Within PBEsol, Si2C3 (space group Imma) (external pressure of 9 GPa) is found to have a volume per atom of 8.9 A^3/atom.

AlP (space group P6_3/mmc) (external pressure of 3 GPa) was studied in GFN1-xTB (tight binding), where its volume per atom equals 22.8 A^3/atom.

rock salt InN (space group Fm-3m) was studied in LDA, where its volume per atom equals 12.3 A^3/atom. Experimentally, InN (P63mc) has a volume of 15.39 Å³/atom (diffraction).

Within GFN1-xTB (tight binding), brookite TiO2 ((100) biaxial strain, ε = +3%) is found to have a volume per atom of 9.9 A^3/atom. Experiment gives unstrained TiO2 (Pbca) a volume of 10.72 Å³/atom (diffraction).

SnZnLi2S4 (space group I-42m) (uniaxially strained by +1.5% along [100]) was studied in PET-OMAD-S (machine-learned potential), where its volume per atom equals 20.8 A^3/atom.

SnNiBaTe4 (space group I-4) ((001) biaxial strain, ε = +1.5%) was studied in PBE, where its volume per atom equals 32.8 A^3/atom.

Hg8S3Se3Te2 (space group P3m1) was studied in r²SCAN+D3(BJ)-ATM, where its volume per atom equals 29.2 A^3/atom.

Within PBEsol, YLiTe2 (space group R-3m) is found to have a volume per atom of 27.5 A^3/atom.

Within PBEsol, AlSc2N3 (space group C2/c) ((100) biaxial strain, ε = +1%) is found to have a volume per atom of 10.5 A^3/atom.

Within PET-OMAD-S (machine-learned potential), Pt2AgZn (space group P4/mmm) is found to have a volume per atom of 14.8 A^3/atom.

Within r²SCAN+rVV10, InGa2B3Sb6 (space group R3) (external pressure of 3 GPa) is found to have a volume per atom of 22.1 A^3/atom.

Within PET-OMat-S (machine-learned potential), Mg3CTe (space group Pm-3m) ((001) biaxial strain, ε = -1.6%) is found to have a volume per atom of 17.8 A^3/atom.